- rhombohedral C4 Mo1 Ti3 (#166): r²SCAN bulk modulus 286 GPa
- CsCN (R3m): HSE calculated band gap 6.24 eV
- monoclinic Ag6 Cu2 F32 K5 Tb1 (#3): derived from DFT (r2SCAN) (remark: 4f levels left out) band gap of the r2SCAN run from which G0W0 starts 1.91 eV
- monoclinic Ga1 In1 N4 Zn3 (#5): r²SCAN density 5.33 g/cm³, energy above competing phases 67 meV/atom, cohesive energy 3.32 eV/atom
- tetragonal Cl1 F3 Tc1 (#136): r2SCAN+rVV10 density 3.57 g/cm³, energy above competing phases 81 meV/atom, cohesive energy 4.10 eV/atom
- monoclinic Hf1 Sb1 Se6 Ti1 (#11): r2SCAN+rVV10 calculated band gap 0.00 eV
- triclinic Ir2 O5 Sr1 (#2): r²SCAN largest atomic moment 0.30 μB, magnetisation 0.00 T
- cubic C1 Mo3 Os2 Si1 (#227): GGA-PBEsol formation energy -0.15 eV per atom
- rhombohedral Co6 Ni3 S8 (#160): r2SCAN+rVV10 largest atomic moment 1.01 μB, magnetisation 0.02 T, size of the spin polarisation at Fermi level 12 %
- Sr4O3 (R-3m): r²SCAN density 4.44 g/cm³, energy above competing phases 104 meV/atom, cohesive energy 4.69 eV/atom, states at Fermi level 0.30 per eV per atom
- monoclinic F1 Mo1 O4 Sc1 (110) (#15): r²SCAN surface energy 0.46 J/m²
- CoNi5Si3 (Amm2): r²SCAN net magnetic moment 0.09 μB per atom
- monoclinic Ag1 Cu1 O2 Pd1 (#3): r²SCAN calculated least direct gap 0.21 eV
- rhombohedral Na1 O6 Os1 Sr1 Tc1 (#146): r²SCAN bulk modulus 185 GPa
- orthorhombic vanadium monoxide (#63): r2SCAN+U volume 10.0 Å³ per atom [measured: VO (Fm-3m): volume 8.74 Å³/atom (diffraction)]
- monoclinic I1 In2 Na7 O10 (#12): r²SCAN formation energy -1.58 eV per atom